Calculated properties

| formula | space group | system | method | volume [Å³ per atom] | experimental value |
|---|---|---|---|---|---|
| SrMg2H6 | No. 162 | - | PBEsol | 12.8 | - |
| NiWS4 | No. 13 | - | HSE06 | 16.1 | - |
| Ca2N2F | No. 15 | -1% equibiaxial strain in (001) | HSE06 | 14.6 | - |
| CuGaCl4 | I-4 | - | r2SCAN | 25.2 | CuGaCl4 (P-42c): volume 24.90 Å³/atom (288 K, diffraction) |